Sc2CdO4 (R3m) by MACE-MPA-0 (machine-learned potential) (remark: without LO-TO splitting) => highest phonon wavenumber at q = 0 (without LO–TO splitting) 589 cm^-1
TaK3O8 (I-42m), +1.5% biaxial strain in the (001) plane by PBEsol (remark: without LO-TO splitting) => highest phonon wavenumber at q = 0 (without LO–TO splitting) 899 cm^-1 [lab value: unstrained TaK3O8 (I-42m): highest zone-centre phonon = 833 cm⁻¹ (powder, room-temperature Raman)]
ordered InSb0.5As0.5 (P-4m2), +3% uniaxial strain along [001], other dimensions held by MACE-MPA-0 (machine-learned potential) (remark: without LO-TO splitting) => highest phonon wavenumber at q = 0 (without LO–TO splitting) 188 cm^-1
WO3 (Pm-3m), -1% uniaxial strain along [001] by PBE (remark: without LO-TO splitting) => highest phonon wavenumber at q = 0 (without LO–TO splitting) 581 cm^-1
Zr2CN (P4/mmm) by PBEsol (remark: without LO-TO splitting) => highest phonon wavenumber at q = 0 (without LO–TO splitting) 521 cm^-1
GeAsSe, 2D form, +2% uniaxial strain in its plane, at right angles to a shortest lattice vector by SevenNet-l3i5 (machine-learned potential) (remark: without LO-TO splitting) => highest phonon wavenumber at q = 0 (without LO–TO splitting) 272 cm^-1
CoNi3Ge8 (P4/mmm) by SevenNet-l3i5 (machine-learned potential) (remark: without LO-TO splitting) => highest phonon wavenumber at q = 0 (without LO–TO splitting) 240 cm^-1
ordered AlP0.5As0.5 (R3m) by LDA (remark: without LO-TO splitting) => highest phonon wavenumber at q = 0 (without LO–TO splitting) 421 cm^-1
calcium hydride (CaH2) (Fm-3m), at 1.5 GPa by PET-OMat-S+D3(BJ) (machine-learned potential) (remark: without LO-TO splitting) => highest phonon wavenumber at q = 0 (without LO–TO splitting) 1010 cm^-1
KBeSb (P63mc) by PBEsol (remark: without LO-TO splitting) => highest phonon wavenumber at q = 0 (without LO–TO splitting) 498 cm^-1
CuNi3 (Pm-3m), at 6 GPa by EAM (force field) (remark: without LO-TO splitting) => highest phonon wavenumber at q = 0 (without LO–TO splitting) 329 cm^-1
Fe3Pt2Ni3 (P4mm) by MACE-MPA-0 (machine-learned potential) (remark: without LO-TO splitting) => highest phonon wavenumber at q = 0 (without LO–TO splitting) 239 cm^-1
MgTaNbO6 (P-421m) by r²SCAN (remark: without LO-TO splitting) => highest phonon wavenumber at q = 0 (without LO–TO splitting) 882 cm^-1
AlB2-type Al2Th by LDA+SOC (remark: without LO-TO splitting) => highest phonon wavenumber at q = 0 (without LO–TO splitting) 401 cm^-1
Al2YLaO6 (I-42m) by SevenNet-0 (machine-learned potential) (remark: without LO-TO splitting) => highest phonon wavenumber at q = 0 (without LO–TO splitting) 736 cm^-1
magnesium iodide (MgI2) (R-3m), -2.4% biaxial strain in the (0001) plane, other dimensions held by SevenNet-l3i5+D3(BJ) (machine-learned potential) (remark: without LO-TO splitting) => highest phonon wavenumber at q = 0 (without LO–TO splitting) 239 cm^-1
ordered CdS0.5Se0.5 (P3m1) by Stillinger-Weber (force field) (remark: without LO-TO splitting) => highest phonon wavenumber at q = 0 (without LO–TO splitting) 363 cm^-1
Y3GaN4 (P3m1), at 4 GPa by PBE (remark: without LO-TO splitting) => highest phonon wavenumber at q = 0 (without LO–TO splitting) 571 cm^-1
ordered Sn0.5Si0.5O2 (Cmmm) by PBE (remark: doubtful; without LO-TO splitting) => highest phonon wavenumber at q = 0 (without LO–TO splitting) 804 cm^-1
B2 NbRu (Pm-3m) by PBEsol (remark: without LO-TO splitting) => highest phonon wavenumber at q = 0 (without LO–TO splitting) 134 cm^-1
Ti4Zr3N7 (C2/m) by PBEsol (remark: without LO-TO splitting) => highest phonon wavenumber at q = 0 (without LO–TO splitting) 632 cm^-1
Zn3CaO4 (Pm) by rigid-ion Morse (force field) (remark: without LO-TO splitting) => highest phonon wavenumber at q = 0 (without LO–TO splitting) 693 cm^-1
NbZrN2 (P-6m2), -1.5% biaxial strain in the (0001) plane by SevenNet-l3i5 (machine-learned potential) (remark: without LO-TO splitting) => highest phonon wavenumber at q = 0 (without LO–TO splitting) 760 cm^-1
SnZrCa2O6 (P4/mmm) by MACE-MPA-0 (machine-learned potential) (remark: without LO-TO splitting) => highest phonon wavenumber at q = 0 (without LO–TO splitting) 790 cm^-1
B2 HgLi by PBE (remark: without LO-TO splitting) => highest phonon wavenumber at q = 0 (without LO–TO splitting) 235 cm^-1
Mo4SSe4Te3 (P3m1) by r2SCAN+rVV10 (remark: without LO-TO splitting) => highest phonon wavenumber at q = 0 (without LO–TO splitting) 410 cm^-1
AlInO3 (P63/mmc) by PBE (remark: without LO-TO splitting) => highest phonon wavenumber at q = 0 (without LO–TO splitting) 736 cm^-1
1T-tin diselenide, +2% biaxial strain in the (0001) plane, other dimensions held by vdW-DF (remark: without LO-TO splitting) => highest phonon wavenumber at q = 0 (without LO–TO splitting) 213 cm^-1
CuScTe2 (P3m1), +1% uniaxial strain along [11-20] by PET-OMat-S+D3(BJ) (machine-learned potential) (remark: without LO-TO splitting) => highest phonon wavenumber at q = 0 (without LO–TO splitting) 234 cm^-1
Ag3Ni2Co (Cm) by PET-OMat-S (machine-learned potential) (remark: without LO-TO splitting) => highest phonon wavenumber at q = 0 (without LO–TO splitting) 216 cm^-1
hafnium oxide (HfO2) (P42/nmc), -2% biaxial strain in the (001) plane by PBEsol (remark: without LO-TO splitting) => highest phonon wavenumber at q = 0 (without LO–TO splitting) 717 cm^-1 [lab value: unstrained HfO2 (P21/c): highest zone-centre phonon = 773 cm⁻¹ (Raman scattering)]
tungsten diselenide (WSe2), 2D form by Stillinger-Weber (force field) (remark: without LO-TO splitting) => highest phonon wavenumber at q = 0 (without LO–TO splitting) 363 cm^-1